Bi3InS3Se3 (R3m), +2% biaxial strain in the (001) plane, other dimensions held; PBE+D3(BJ); hole eff. mass (directional harmonic avg.): 0.819 mₑ; strain energy: 7.086 meV atom⁻¹; ⟨σ_∥⟩ (tension positive): 2.147 GPa
tetragonal strontium nickel molybdate, +3% uniaxial deformation along [100]; r²SCAN+rVV10; computed band-gap energy: 1.65 eV [observed: Sr2NiMoO6 (I4/m): band gap 2.1 eV (nanostructure, optical absorption)]
MnFe₃Pt₂Ni₂ (Pmmm); r²SCAN+rVV10; magnetization M: 1.93 μB per atom
Mo₂SSe₃ (P3m1), (0001)-plane biaxial strain: +3%; GFN1-xTB (tight binding) (remark: doubtful: it relaxed to a cell whose proportions differ from the given one's by over 8%); strain energy: 16.56 meV atom⁻¹; ⟨σ_∥⟩ (tension positive): 4.349 GPa
Sr₄MoFe₃O₁₂ (P4/mmm), +3% uniaxial deformation along [100], cell otherwise fixed; PBEsol; density of states N(E) averaged over approximately E_F ± 0.4 eV: 0.287 states/eV per atom; near-E_F spin polarization: -35.52 %; largest on-site spin moment: 3.293 μ_B; applied uniaxial stress (σ > 0 for tension): 7.518 GPa
wurtz-stannite Li₂CdSnS₄, (001)-plane biaxial strain: +3.6%; r²SCAN (remark: without LO-TO splitting); highest phonon wavenumber at q = 0 (without LO–TO splitting): 371 1/cm
hexagonal tungsten disilicide (P6₂22); LAK (remark: doubtful: it includes the strain energy of another functional's geometry); formation energy per atom: -0.14 eV atom⁻¹ [observed: WSi2 (tetragonal, I4/mmm): formation enthalpy -91.5 kJ/mol, or -0.316 eV/atom]
PdPtSi2 (Pmc21); PBE; atomic volume: 15.2 Å3/atom
HgZn3S3Se (P3m1), +1% uniaxial strain along [1-100]; optB88-vdW; hole eff. mass (directional harmonic avg.): 0.362 mₑ
Ca₂BiTaO₆ (Pmm2); r²SCAN; formation energy per atom: -2.57 eV atom⁻¹
MgCdSn₂O₆ (Pmn2₁), (001)-plane biaxial strain: -1.5%; PBEsol; electron effective mass: 0.22 mₑ
Sn₄C₃Ge (P3m1), (112̄0)-plane biaxial strain: +1.5%; PBEsol; computed band-gap energy: 0.00 eV
InI (Cmcm); GW (G0W0 from PBEsol); computed minimum direct energy gap: 1.890 eV
NaLa₂FeO₆ (R3̄), (112̄0)-plane biaxial strain: +2%; vdW-DF-cx; magnetization M: 0.30 μB per atom
Sb₈Se₆Te₅S, 2D slab, isotropic in-plane strain of +3%; PBE+D3(BJ) (remark: doubtful); E_vac − E_CBM: 4.11 eV
MgZnO₂ (P4̄m2), sheared by +1.8% between the [110] and [001] axes; PBEsol (remark: without LO-TO splitting); highest phonon wavenumber at q = 0 (without LO–TO splitting): 603 1/cm